## Pd6Cu2AsS in P2, #3
hybrid DFT (HSE06) results
theoretical band gap: 0.0 eV

## Ta2O5 in I4/mmm
hybrid DFT (HSE06) results
theoretical band gap: 2.5 eV
expt.: Ta2O5 (Amm2): band gap 4.0 eV (powder, diffuse reflectance)

## NaHf4N5 in R-3m, #166
hybrid DFT (HSE06) results
theoretical band gap: 0.0 eV

## BiCu16Zn7GaGe7S32 in P1, #1
r2SCANh results
theoretical band gap: 1.4 eV

## Ca2Sc2O5 in Pnma, #62
hybrid DFT (HSE06) results
theoretical band gap: 5.4 eV

## Ir5Pd2 in R-3m, #166
DFT (r2SCAN) results
theoretical band gap: 0.0 eV

## NaMoN2 in P63/mmc, #194
DFT (r2SCAN) results
theoretical band gap: 0.0 eV

## MgAl2GeP4 in Pmn21, #31
hybrid DFT (HSE06) results
theoretical band gap: 2.0 eV

## ZnBeScAlO5 in Pbam, #55
DFT (r2SCAN) results
theoretical band gap: 4.0 eV

## Sb2O5 in Pnn2
hybrid DFT (HSE06) results
theoretical band gap: 2.7 eV
expt.: Sb2O5 (phase not stated): band gap 3.0 eV (anodic passive film on the metal)

## Sc3MgB4F in P3m1, #156
DFT (r2SCAN) results
theoretical band gap: 0.0 eV

## KLi4Ti4Ga6 in P4/mmm, #123, NM calculation
r2SCAN+rVV10 results
theoretical band gap: 0.0 eV

## K12(AsO5)(AsO4)3 in P1, #1
hybrid DFT (HSE06) results
theoretical band gap: 5.0 eV

## La2BC in Cmcm
DFT (r2SCAN) results
theoretical band gap: 0.0 eV

## Lu2BiO2 in Amm2, #38
r2SCAN+rVV10 results
theoretical band gap: 0.0 eV
expt.: Lu2BiO2 (ThCr2Si2 type, I4/mmm): band gap 0 eV (a metal, no gap)

## CrNb2SiO10 in P-4, #81
hybrid DFT (HSE06) results
theoretical band gap: 2.1 eV

## Ni5Mn2O8 in Immm, #71
DFT (r2SCAN) results
theoretical band gap: 0.5 eV

## TlCa15YSi7O32 in Pm, #6, NM calculation
PBE0 results
theoretical band gap: 5.4 eV

## hexagonal SrNiO3
hybrid DFT (HSE06) results
theoretical band gap: 3.0 eV

## BaMgCdTe3 in Cmcm
G0W0 with spin-orbit coupling results
theoretical band gap: 2.1 eV

## Sr5Cu12MnSi6Se24 in C2, #5
r2SCANh results
theoretical band gap: 1.8 eV

## Ir12Zn12B in Cm
DFT (r2SCAN) results
theoretical band gap: 0.0 eV

## SiS2F12 in R-3
hybrid DFT (HSE06) results
theoretical band gap: 7.2 eV

## K3IrSn12 in Fm-3, #202
r2SCAN+rVV10 results
theoretical band gap: 0.0 eV

## ordered Mg0.75Hg0.25BeTe2 in P-4, #81
r2SCAN+rVV10 results
theoretical band gap: 1.8 eV

## V3Si2O8 in Cmce
hybrid DFT (HSE06) results
theoretical band gap: 1.9 eV

## ZrRh2Pd2 in Cmmm
DFT (r2SCAN) results
theoretical band gap: 0.0 eV

## K8Ba8Nb7AsS32 in Pm, #6
HSEsol results
theoretical band gap: 3.0 eV

## B2O3 in P1, #1
DFT (r2SCAN) results
theoretical band gap: 6.7 eV
expt.: B2O3 (phase not stated): band gap 9.0 eV

## SrZrN2 in R-3m, #166
hybrid DFT (HSE06) results
theoretical band gap: 1.2 eV

## KNaGe2O5 in P21/c, #14
r2SCANh results
theoretical band gap: 4.7 eV

## Ba5Sb2O2 in P4/mmm, #123
G0W0 with spin-orbit coupling results
theoretical band gap: 1.1 eV